## (010) C1 Ge7 surface in Cm, no. 8, thickness t = 5.7 Å
PBE+D3 results
density of states N(E) averaged over approximately EF ± 0.2 eV: 0.292 states/eV per atom

## In5GaAl2As8 in Pm
PBEsol results
V/N: 26.1 Å^3/atom

## 3R-niobium disulfide
PBE+D3(BJ) results
V/N: 18.5 Å^3/atom

## (010) Al7 Co1 surface in C2/m, no. 12, thickness t = 7.1 Å
PBEsol results
electron work function: 4.17 eV

## Ta2W in P4/mmm, (110) surface, 4.6 Å film
PBE results
surface formation energy: 2.66 J m-2

## (010) orthorhombic cesium lead bromide surface, thickness t = 4.5 Å
HSE06 results
computed direct band gap: 4.697 eV

## Fe2Co3PdNi2 in Pmmm
r2SCAN results
V/N: 11.6 Å^3/atom

## N3 V1 W2 in R32, no. 155, neutral antisite tungsten on the vanadium sublattice (W_V), 24-site supercell
LDA results
average outward movement of the atoms coordinating the defect site: 0.026 Å
largest atomic shift in the host crystal: 0.028 Å

## (110) Cl1 F1 Li2 surface in P4/mmm, no. 123, thickness t = 7.1 Å
AM05 results
EA: 0.49 eV

## Al4 Ga1 N8 Sc3 in R-3m, no. 166
PET-OMat-S (machine-learned potential) results
Debye temperature from elastic constants: 874.1 K

## (100) Ba1 Ge1 Mn1 surface in P4/nmm, no. 129, thickness t = 9.9 Å
LDA results
remark: doubtful: this method may have relaxed the cell to another structure than the given one
avg. NN distance rNN: 2.572 Å
slab thickness between the outermost nuclei: 7.458 Å
shortest interatomic distance: 2.292 Å

## (101) Al1 Cu1 surface in P4/mmm, no. 123, thickness t = 10.7 Å
LDA results
electron work function: 4.66 eV

## Al2 Rh1 Ru1 in P4/mmm, no. 123, copper dopant on a rhodium site (Cu_Rh), site fraction 1/8
PBEsol results
lattice parameter along the a axis: 4.179 Å
unit-cell parameter c: 3.002 Å
avg. dopant–NN distance (8 neighbors): 2.601 Å
change in average atomic volume: -0.108 %

## InTe (indium monotelluride) in P6₃/mmc, no. 194, 2D sheet, layer count 3
HSE06 results
computed bandgap: 1.23 eV
measured: InTe (P63/mmc): band gap = 2.1 eV (film, 1 layer, scanning tunnelling spectroscopy)

## (010) Ge1 Mo1 Si3 W1 surface in Amm2, no. 38, thickness t = 9.1 Å
LDA results
remark: doubtful: it includes the strain energy of another functional's geometry
surface formation energy: 2.39 J m-2

## TaNb2C3 in P-3m1, (10-10) surface, 8.2 Å film
PET-OMat-S (machine-learned potential) results
surface formation energy: 2.89 J m-2